Computed values

compound  space group  system  method  calculated minimum direct band gap [eV]  observed
Sn4S5Se3  Cm  -  TPSS  0.743  SnS1.25Se0.75 (alloy, P-3m1): optical gap 1.71 eV (300 K, piezoreflectance)
2H-SnS2  P-3m1  +3.6% shear strain between [1-100] and [0001]  GW (G₀W₀@PBE)  2.479  unstrained SnS2 (P-3m1): smallest direct gap 2.88 eV (optical measurement)